First-principles data

1. Cs2Bi2MnS5 (space group Pnma): r2SCAN+rVV10 theoretical minimum direct band gap 1.83 eV
2. Li2BaTe2 (space group P-3m1): r²SCAN enthalpy of formation -1.55 eV/atom
3. NaAgIn₂Te₄ (space group I4̄2m, no. 121): r2SCAN+rVV10 density 5.13 g/cm^3, cohesive energy per atom 2.93 eV/atom
4. Sc₂MnFeSi₂ (space group Pmc2₁, no. 26), transition: Néel: r2SCAN linear response magnon band width W_mag (linear-response method) 284 meV
5. KMnFeSe₃ (space group C222₁, no. 20): r²SCAN density 3.95 g/cm^3, decomposition energy ΔE_d (compound minus competing phases) 32 meV per atom, cohesive energy per atom 3.62 eV/atom
6. CaLa2P2Cl2 (space group R-3m): PBE volume per atom 30.9 A^3/atom
7. Hf₃Ga₁₁ (space group P4/mmm, no. 123): PBE enthalpy of formation -0.30 eV/atom
8. aluminum monophosphide (AlP) (space group Cmc2₁, no. 36): HSE06 theoretical E_g 2.88 eV [expt.: AlP (zincblende, F-43m): band gap = 2.52 eV (300 K, indirect)]
9. Li₃In (space group Fm3̄m, no. 225): PBE net magnetization 0.00 μB/atom
10. La3Al (space group R-3m): r²SCAN (remark: the magnetic order is undecided) net magnetization 0.16 μB/atom
11. NaCu₃Te₂ (space group R3̄m, no. 166): r²SCAN density 6.29 g/cm^3, decomposition energy ΔE_d (compound minus competing phases) 55 meV per atom, cohesive energy per atom 3.17 eV/atom
12. YbAu₂ (space group I4/mmm, no. 139): r²SCAN site magnetic moment (max.) 0.29 μ_B, saturation magnetization 0.00 T, abs((N_↑ − N_↓)/(N_↑ + N_↓)) at E_F 0.0 %
13. ZnP2O6 (space group C2): r²SCAN density 2.45 g/cm^3, decomposition energy ΔE_d (compound minus competing phases) 44 meV per atom, cohesive energy per atom 4.98 eV/atom [expt.: ZnP2O6 (amorphous): density = 2.88 g/cm³ (melt-quenched glass)]
14. Sm₁₂Sc₁₄Pt₇ (space group Fm3̄, no. 202): r²SCAN volume per atom 24.8 A^3/atom
15. scandium orthoaluminate (ScAlO₃) (space group R3̄, no. 148): PBE density 3.87 g/cm^3, decomposition energy ΔE_d (compound minus competing phases) 63 meV per atom, cohesive energy per atom 6.58 eV/atom [expt.: ScAlO3 (perovskite, Pnma): density = 4.28 g/cm³]
16. dilithium hexafluorozirconate (Li₂ZrF₆) (space group P4₂/mnm, no. 136): r²SCAN volume per atom 11.5 A^3/atom [expt.: Li2ZrF6 (P-31m): volume = 11.12 Å³/atom (diffraction)]
17. SrBrCl (space group Pnma, no. 62): HSE06 theoretical E_g 6.14 eV
18. K3P7S19 (space group P21): DD-r2SCANH theoretical E_g 3.48 eV
19. CaMn₂O₄ (space group P2₁/m, no. 11): r2SCAN+U+rVV10 enthalpy of formation -2.45 eV/atom
20. Li₂CrPO₄F₂ (space group P2₁, no. 4): a learned potential, which relaxed it where DFT didn't volume after relaxation with a machine-learning potential only 10.72 A^3/atom, ML-potential formation energy at its own relaxed geometry -2.622 eV/atom, distance to the convex hull for the structure optimised solely with a machine-learnt potential 162 meV per atom
21. green phase Y-211: r²SCAN transport spin polarization for the optimal current direction 0.0 %, maximal altermagnetic spin-splitting energy 0.00 eV, mean altermagnetic band splitting 0.000 eV, E(lowest non-altermagnetic order) − E(lowest altermagnetic order) -3.0 meV per magnetic atom
22. Co₂TeO₆ (space group P4₂/mnm, no. 136): r2SCAN+U+rVV10 net magnetization 0.00 μB/atom
23. ordered HfI₁.₅Br₀.₅ (space group P2₁/m, no. 11): r2SCAN+rVV10 density 7.57 g/cm^3, decomposition energy ΔE_d (compound minus competing phases) 92 meV per atom, cohesive energy per atom 4.15 eV/atom
24. calcium bromide chloride (CaBrCl) (space group P2₁/c, no. 14): PBE enthalpy of formation -2.23 eV/atom
25. RbFeReO₅ (space group C2/m, no. 12): r2SCAN+U enthalpy of formation -1.80 eV/atom
26. Pt₃P₄S₄ (space group R3, no. 146): HSE06 net magnetization 0.00 μB/atom
27. K3P (space group P63/mmc), element: P: the Bethe-Salpeter equation for an X-ray absorption spectrum (on r2SCAN's bands) X-ray absorption cross section at the first maximum of the phosphorus K edge from the Bethe–Salpeter equation 0.190 Mb
28. Sc2ClF5 (space group Amm2): r2SCAN+rVV10 density 2.42 g/cm^3, decomposition energy ΔE_d (compound minus competing phases) 59 meV per atom, cohesive energy per atom 5.70 eV/atom
29. KH₂SeI (space group Pmma, no. 51): HSE06 theoretical minimum direct band gap 4.64 eV
30. CsVH₃ (space group Ama2, no. 40): r2SCAN+rVV10 volume per atom 18.4 A^3/atom
31. KPtAs (space group P6₃/m, no. 176): r²SCAN enthalpy of formation -0.59 eV/atom
32. LiCu₃S₂ (space group P1, no. 1): r²SCAN theoretical minimum direct band gap 0.97 eV